Simulation summary

* LaNiO3 [R-3c], +3% biaxial strain in the (0001) plane, other dimensions held: GGA-PBEsol density of states within about 0.2 eV of the Fermi level 0.453 states/eV per atom, energy relative to the unstrained cell 23.65 meV/atom, mean in-plane stress, positive in tension 11.12 GPa
* PtAgF4 [C2/m, No. 12]: GGA-PBEsol density 6.936 g/cm³
* Hf2ZrSe3Te3 [P3m1, No. 156]: rev-vdW-DF2 density of states within about 0.2 eV of the Fermi level 0.257 states/eV per atom
* PbHgSe2 [P3m1, No. 156]: GGA-PBEsol hole mass (harmonic mean over directions) 0.579 m_e
* MoPtSe2Te2 [P-3m1, No. 164]: rVV10 lowest optical phonon at the zone centre (negative if imaginary) 25.79 cm⁻¹
* HI [Fm-3m, No. 225], under an applied pressure of 1.5 GPa: HSE12 computed band gap 0.0 eV
* MgPo [F-43m, No. 216]: r²SCAN+SOC mean electron mass 0.09 m_e
* Mg2Zn3S2Se3 [Imm2], +2% biaxial strain in the (010) plane, other dimensions held: vdW-DF2 computed smallest direct gap 1.699 eV
* TiSnS2Se2 [P-3m1, No. 164], using the TiPtS2Se2 cell parameters: rev-vdW-DF2 density of states within about 0.4 eV of the Fermi level 0.290 states/eV per atom
* Cs2IrF6 [Fm-3m, No. 225], under biaxial strain of +3% in the (111) plane, other dimensions fixed: CHGNet 0.3.0 (machine-learned potential) energy relative to the unstrained cell 3.155 meV/atom, mean in-plane stress, positive in tension 0.728 GPa
* Mg2CdZnS4 [P3m1], P3m1 order with 10% unlike pairs: GGA-PBEsol volume 22 Å³/atom
* COS [R3m, No. 160], biaxially strained by +1% in the (10-10) plane: r²SCAN+D3(BJ) energy relative to the unstrained cell 0.239 meV/atom, mean in-plane stress, positive in tension 0.180 GPa
* gurimite (Ba3V2O8), biaxially strained by -1% in the (0001) plane: r²SCAN volume 16 Å³/atom; vs observed: unstrained Ba3V2O8 (R-3m): volume 15.88 Å³/atom (diffraction)
* ZnWN2 [P63mc, No. 186], under an applied pressure of 5 GPa: GGA-PBEsol volume 10 Å³/atom
* BaTa2Se2S4 [Cm, No. 8]: HSE shortest distance from Ta to its first shell of neighbours 2.248 Å, longest distance from Ta to its first shell of neighbours 2.831 Å
* Cd3PtAu2 [P4/mmm, No. 123]: PET-OMAD-S (machine-learned potential) elastic constant C44 41.18 GPa, Poisson's ratio (Hill average) 0.392, longitudinal speed of sound in a polycrystal 3.321 km/s, transverse speed of sound in a polycrystal 1.398 km/s, elastic Debye temperature 180.7 K
* Co2Ag [I4/mmm, No. 139]: HSE computed band gap 0.0 eV
* K3Mg2F7 [I4/mmm]: TM (remark: doubtful: it includes the strain energy of another functional's geometry) energy of formation -3.3 eV/atom
* SrIrGe3 [I4mm], -0.75% uniaxial strain along [110]: r²SCAN lattice constant a 4.469 Å, lattice constant c 10.13 Å, density 8.174 g/cm³, mean distance to the nearest neighbour 2.604 Å, shortest distance from Sr to its first shell of neighbours 3.268 Å, longest distance from Sr to its first shell of neighbours 3.547 Å
* ScFe3B2 [P6/mmm, No. 191]: GGA-PBEsol density of states within about 0.2 eV of the Fermi level 0.806 states/eV per atom, spin polarisation near the Fermi level -42.09 %, largest spin moment on one atom 1.163 μB
* Sc6AsS4 [Cmcm]: GGA-PBEsol energy of formation -1.8 eV/atom
* Eu2MgZnAl6 [C222], +3% biaxial strain in the (100) plane, other dimensions held: HSE spin polarisation near the Fermi level -1.34 %, largest spin moment on one atom 6.994 μB, energy relative to the unstrained cell 16.63 meV/atom, mean in-plane stress, positive in tension 3.767 GPa
* HfAgGe2 [P4/nmm]: HSE03 density of states within about 0.2 eV of the Fermi level 0.388 states/eV per atom
* CaSb [P63/mmc, No. 194], under biaxial strain of +4.5% in the (0001) plane, other dimensions fixed: LAK (remark: doubtful: the k-mesh, or the interpolation on it, may be too coarse) energy relative to the unstrained cell 37.11 meV/atom, mean in-plane stress, positive in tension 3.464 GPa
* Ta11Cr [Cmmm, No. 65], under an applied pressure of 16 GPa: r²SCAN computed band gap 0.0 eV
* VNbTaO6 [P42nm, No. 102]: WC (remark: not the ground state) density of states within about 0.4 eV of the Fermi level 0.364 states/eV per atom, spin polarisation near the Fermi level 43.43 %, largest spin moment on one atom 2.197 μB
* Ca3SnF2 [Cmcm]: SevenNet-l3i5 (machine-learned potential) (remark: without LO-TO splitting) top optical phonon 304 cm-1
* Rb2GeBr4 [I4/mmm, No. 139], using the Cs2GeBr4 cell parameters: r²SCAN bulk modulus 11 GPa
* CaBi2ZrO6 [R3, No. 146]: GGA-PBEsol onset of strong absorption (10 per μm) 3.295 eV, reflectance at 589 nm 20.47 %, refractive index at 589 nm 2.653, extinction coefficient at 589 nm 0.000, refractive index at 193 nm 1.758, extinction coefficient at 193 nm 1.702
* CaIn2Te4 [I422, No. 97], biaxially strained by -3% in the (001) plane: r²SCAN (remark: doubtful) mean electron mass 0.25 m_e
* Sc4Ru2NiGa [R-3m, No. 166]: SevenNet-0 (machine-learned potential) bulk modulus 123 GPa
* Cu2In3Sn [Cmmm, No. 65]: r²SCAN energy of formation 0.2 eV/atom